[optB88-vdW] Rh₃S₈ [R-3], Br_S (4-fold site), 1 in 24: substitutional energy = 1.25 eV
[HSE12] (10-11)-oriented Ti₆WO₁₂ surface [R-3], 11.3 Å film: calculated energy band gap = 0.45 eV
[GGA-PBEsol] strontium orthostannate (Sr₂SnO₄) [P4₂/ncm], Ru_Sr, 1 in 8 (remark: doubtful): maximum spin magnetic moment on a single atom = 2.437 Bohr magnetons
[MS-B86bl] Pb3SnSe3Te [Amm2], Na substituting for Pb (next to 4 Se and 2 Te), 1 in 12 (remark: doubtful: it includes the strain energy of another functional's geometry): substitutional energy = -0.78 eV
[PET-MAD-S 1.6 (machine-learned potential)] Pt5PdTe12 [C2/m], neutral Te vacancy (site 3 of 4), 36-atom cell, from the pure elements (remark: doubtful: it includes the strain energy of another functional's geometry): defect formation energy = 1.59 eV
[WC] Ba₂ZrTiO₆ [P4mm], Sb_Ti, 1 in 4 (remark: doubtful: the moment doesn't fit the electron count, so bands are partly filled on this k-mesh): net spin magnetic moment per cell = 0.749 Bohr magnetons, maximum spin magnetic moment on a single atom = 0.424 Bohr magnetons
[HSE] (100)-oriented FeRhCu₂ surface [I-4m2], 5.5 Å film: average DOS within approximately ±0.2 eV of the Fermi level = 0.290 states/eV per atom, degree of spin polarisation around E_F = -12.63 %, maximum spin magnetic moment on a single atom = 3.631 Bohr magnetons
[BEEF-vdW] OsRu2Pd4 [C2/m]: volume = 14.9 Å³/atom
[r²SCAN] Ga₅Al₂PAs₆ [I-4m2], Sb_As (site 2 of 3), 1 in 12: substitutional energy = 0.72 eV
[GGA-PBEsol] CaCo2SiP [I4mm], Rh substituting for Co, 1 in 10: substitutional energy = -0.41 eV
[HSE] (110)-oriented TiVWMn surface [F-43m], 6.4 Å film: work function = 4.72 eV
[PET-OMat-S (machine-learned potential)] Sc₃Cu₂Zn [P4/mmm]: elastic modulus C44 = 51.66 GPa, Hill-averaged Poisson ratio = 0.287
[HSE] Ru₆IrAg [P4/mmm]: average DOS within approximately ±0.4 eV of the Fermi level = 0.892 states/eV per atom
[HSE] Bi2Si2O7 [C2/m], (110) surface, 5.6 Å film: electron affinity (EA) = 3.22 eV
[HSE] TiAu₄ [C2/m], Co_Au, 1 in 24: average DOS within approximately ±0.4 eV of the Fermi level = 0.233 states/eV per atom
[HSE] Mn₆Co₅Ni [Immm]: net magnetization = 2.49 μB per atom
[r²SCAN] pyrite-type GeN₂, Ta_Ge, 1 in 8: net spin magnetic moment per cell = 1 Bohr magnetons
[HSE] B₄P₃N [Imm2]: effective mass of electrons = 0.37 mₑ
[r²SCAN+D3(BJ)-ATM] In₄P₂AsSb [Pmm2], Ge_P (site 3 of 3), 1 in 8: substitutional energy = 1.17 eV
[r²SCAN+rVV10] Sb₄Se₃Te₃ [Cm], 2D sheet, 2 layers (remark: doubtful): electron affinity (EA) = 4.72 eV
[HSE] Y₃AlO₆ [R-3], V_Y (q = 0), 40-atom cell, from the pure elements (remark: doubtful: it includes the strain energy of another functional's geometry): defect formation energy = 14.17 eV
[r²SCAN] Pb₂SnSe₂Te [P3m1], Sb_Sn, 1 in 4: unit-cell parameter a = 4.429 Å, c = 10.80 Å, ⟨d⟩ from the doped site to its 6 NNs = 3.081 Å, ΔV/V (per-atom volumes) = 0.263 %
[PET-OMAD-S (machine-learned potential)] PbSn₄STe₄ [I4/mmm]: elastic modulus C44 = 9.64 GPa, Hill-averaged Poisson ratio = 0.283
[HSE] Fe3Al2Si3 [P-1]: calculated widest band gap in the vicinity of the Fermi level = 1.066 eV, calculated highest occupied to lowest unoccupied eigenvalue gap = 1.066 eV [measured: band gap = 0.18 eV (polycrystal, Arrhenius plot of resistivity)]